First-principles data

LuScN2 (space group P4/mmm) / r2SCAN+rVV10 / formation energy from the elements: -2.17 eV atom⁻¹
CePtBi (space group F-43m) / DFT-r2SCAN / volume: 27.0 A^3/atom
Na₂Ac₂V₃O₁₀ (space group I4/mmm) / r2SCAN+U / E_hull (compound itself excluded from the hull): 64 meV atom⁻¹
EuGa2Se4 (space group Cccm) / DFT-r2SCAN / formation energy from the elements: -1.20 eV atom⁻¹
HoPdSi (space group Pnma) / DFT-PBE / ρ: 8.86 g/cm^3 / E_hull (compound itself excluded from the hull): 20 meV atom⁻¹ / N(EF): 0.50 per eV per atom
D024 TiPt₃ / DFT-r2SCAN / formation energy from the elements: -0.92 eV atom⁻¹
CsAgH2 (space group I4/mcm) / DFT-r2SCAN / theoretical smallest direct gap: 2.66 eV
Th₂Fe₁₇ (space group R3̄m) / DFT-r2SCAN / volume: 14.1 A^3/atom; vs experiment: volume = 13.95 Å³/atom (diffraction)
GaV(OH)₆ (space group P1) / r2SCAN+U+rVV10 / ρ: 3.65 g/cm^3 / E_hull (compound itself excluded from the hull): 28 meV atom⁻¹
Cs₂CeI₆ (space group Fm3̄m) / DFT-r2SCAN / net magnetic moment μ: 0.00 μB per atom
Pb2CrO5 (space group C2/m) / DFT-PBE / net magnetic moment μ: 0.00 μB per atom
Rb₂PtCl₄ (space group P4/mmm) / DFT-HSE06 / theoretical smallest direct gap: 3.50 eV
pyroxene NaGe₂VO₆ / r2SCAN+U / volume: 11.6 A^3/atom; vs experiment: volume = 11.60 Å³/atom (diffraction)
RbPbF₃ (space group P2₁3) / DFT-r2SCAN / formation energy from the elements: -2.65 eV atom⁻¹
CsSrI₃ (space group Cmcm) / rev-vdW-DF2 / ρ: 4.29 g/cm^3 / E_hull (compound itself excluded from the hull): 0 meV atom⁻¹; vs experiment: CsSrI3 (Cmcm): density = 4.25 g/cm³ (single crystal, Eu-doped)
Tl₂MnF₆ (space group F4̄3m) / r2SCAN+U / largest local moment: 4.16 μ_B / saturation magnetisation μ_0M_s: 0.00 T / energy gain of the FM state over the most stable alternative spin configuration: -34 meV per magnetic atom
KNa₂Au₃Te₃ (space group R3̄c) / r2SCAN+rVV10 / theoretical band gap: 0.00 eV
MnFeAlO₄ (space group Imma) / DFT-r2SCAN / ρ: 4.64 g/cm^3 / E_hull (compound itself excluded from the hull): 15 meV atom⁻¹ / E_coh: 5.61 eV atom⁻¹
Sr(OH)F (space group P1) / r2SCAN+rVV10 / theoretical band gap: 5.54 eV
BaMn(CO3)2 (space group R-3) / DFT-r2SCAN / volume: 12.9 A^3/atom
Mn₅SiB₂ (space group I4/mcm) / DFT-PBE / net magnetic moment μ: 0.95 μB per atom; vs experiment: saturation moment per atom = 0.7662 μB (polycrystal, 5 K, SQUID magnetometry)
Sr2CoO3F (space group Aea2) / DFT-r2SCAN / net magnetic moment μ: 0.00 μB per atom
Gd₆SiS₇ (space group R3) / DFT-r2SCAN / net magnetic moment μ: 0.00 μB per atom
CuAlSnS₄ (space group Imma) / r2SCAN, from the elastic constants / vL (polycrystal): 5.90 km s⁻¹ / polycrystalline transverse sound velocity: 3.25 km s⁻¹ / elastic Debye temperature: 400 K
MgMoO₃(SeO₃) (space group P2₁3) / DFT-HSE06 / theoretical band gap: 4.98 eV
KRh₄As₃ (space group P4/mmm) / DFT-r2SCAN / formation energy from the elements: -0.59 eV atom⁻¹
WO(PO₄) (space group Pnma) / DFT-r2SCAN / volume: 14.1 A^3/atom; vs experiment: WO(PO4) (Pna21): volume = 13.67 Å³/atom (diffraction)
BaLu₂F₈ (space group I4̄m2) / DFT-PBE / net magnetic moment μ: 0.00 μB per atom
Mn₂BiAs (space group P6̄m2) / DFT-r2SCAN / net magnetic moment μ: 1.96 μB per atom
Mn2Fe2Co3Ni (space group P4/mmm) / DFT-r2SCAN / largest local moment: 3.54 μ_B / saturation magnetisation μ_0M_s: 2.35 T / abs((N_↑ − N_↓)/(N_↑ + N_↓)) at EF: 80 % / energy gain of the FM state over the most stable alternative spin configuration: 58 meV per magnetic atom
Na3As-type Li₃P / G₀W₀@r2SCAN / minimum direct G0W0 band gap (r2SCAN starting point): 3.26 eV / r2SCAN-based G0W0 direct–fundamental gap difference: 1.47 eV
SnIBr (space group Pnma) / DFT-HSE06 / theoretical smallest direct gap: 3.06 eV